First-principles data

At the r²SCAN level, WNiIr in Ama2 shows a mean atomic volume of 13.5 A^3/atom.

According to r²SCAN, Ni2ZnGeSi in P3m1 has a D_calc of 7.21 g/cm^3, an E_coh of 4.14 eV atom⁻¹ and an electronic DOS g(E_F) of 0.224 per eV per atom.

According to r²SCAN, LiMn3O6 in Immm has a net spin moment of 0.00 Bohr magnetons per atom.

At the r2SCANh level, RbCrCl3 in Cmcm shows a formation enthalpy of -1.85 eV atom⁻¹.

According to r²SCAN, Ti4Mo2HgSb in Pmmm has a net spin moment of 0.00 Bohr magnetons per atom.

At the r²SCAN level, Ca2Y2BeN4 in P4/nmm shows a mean atomic volume of 14.4 A^3/atom.

At the r2SCAN+U level, BaCo2O4 in C2 shows a D_calc of 4.84 g/cm^3.

At the r²SCAN level, IrSbP in P21212 shows a calculated E_g of 0.41 eV.

At the r²SCAN level, CsNbCl6 in R-3m shows a D_calc of 2.90 g/cm^3.

According to diffusion Monte Carlo on cohesion (with LDA's fixed nodes), β-Mg3As2 has an atomisation energy per atom calculated with diffusion QMC of 2.79 eV atom⁻¹.

According to r2SCAN+U, K2CaMnCl6 in R-3 (remark: the magnetic order is undecided) has a net spin moment of 0.50 Bohr magnetons per atom.

At the r2SCAN+rVV10 level, CsMgFeS3 in Cmcm shows a D_calc of 3.47 g/cm^3, an energy relative to the most stable decomposition products of 75 meV atom⁻¹ and an E_coh of 4.01 eV atom⁻¹.

At the r²SCAN level, antiperovskite Mn3HgN shows a net spin moment of 0.73 Bohr magnetons per atom.

At the r2SCAN+D4 level, CuAuCl4 in Pccm shows a net spin moment of 0.00 Bohr magnetons per atom.

At the r²SCAN level, TcNiP in Pnma shows a formation enthalpy of -0.54 eV atom⁻¹.

At the r2SCAN+U+rVV10 level, Cs3Ti2Br9 in P63/mmc shows a D_calc of 4.34 g/cm^3 and an energy relative to the most stable decomposition products of -43 meV atom⁻¹.

According to r²SCAN, NaAg(CN)2 in C2/m has a D_calc of 2.95 g/cm^3, an energy relative to the most stable decomposition products of 230 meV atom⁻¹ and an E_coh of 4.81 eV atom⁻¹.

According to r2SCAN+rVV10, NeSn2O2 in I4/mmm has a net spin moment of 0.00 Bohr magnetons per atom.

According to r²SCAN, Sc2Hf2CuP4 in P-6m2 has a net spin moment of 0.00 Bohr magnetons per atom.

According to RPBE, Sr2ThO4 in Pbam (compare: mixture) has a RPBE band gap of 3.58 eV.

According to r²SCAN, CsSrFe4As4 in P4/mmm has a rigidity modulus of 25 GPa and a Young's modulus E of 63 GPa.

As measured, CaCN2 (R-3m) has a density of 2.29 g/cm³ (trigonal, 293 K). According to PBE, CaCN2 in R-3m has a D_calc of 2.24 g/cm^3, an energy relative to the most stable decomposition products of -405 meV atom⁻¹ and an E_coh of 5.96 eV atom⁻¹.

According to PBE, cubic K2SiF6 has a rigidity modulus of 9 GPa and a Young's modulus E of 23 GPa.

At the PBE level, RbOH·H2O in Cmc21 shows a D_calc of 2.70 g/cm^3, an energy relative to the most stable decomposition products of -56 meV atom⁻¹ and an E_coh of 3.53 eV atom⁻¹.

According to r²SCAN, Pd5Ag2ZnSn2 in C2/m has a net spin moment of 0.00 Bohr magnetons per atom.

According to r²SCAN, Ti2Fe3P in P63/mmc has a largest local moment of 2.26 μB, a magnetization of 0.70 T and an absolute spin polarisation at the Fermi level of 6 %.

At the r²SCAN level, SrRu2O6 in P-31m shows a rigidity modulus of 43 GPa and a Young's modulus E of 113 GPa.

Measurements on PbO (P4/nmm) find a smallest direct gap of 2.84 eV (300 K, optical absorption). At the HSE06 level, PbO in P-43m shows a calculated direct band gap of 1.84 eV.

At the PBE level, Li2PdH4 in I4/mmm shows a D_calc of 3.10 g/cm^3 and an E_coh of 2.59 eV atom⁻¹.

At the r2SCAN+D4 level, PSF3 in P21/c shows a D_calc of 2.18 g/cm^3 and an energy relative to the most stable decomposition products of -36 meV atom⁻¹.

According to r2SCAN+rVV10, In2TiBr6 in Fm-3m has a net spin moment of 0.00 Bohr magnetons per atom.

At the HSE06 level, Rb3ScF6 in Fm-3m shows a mean atomic volume of 20.3 A^3/atom.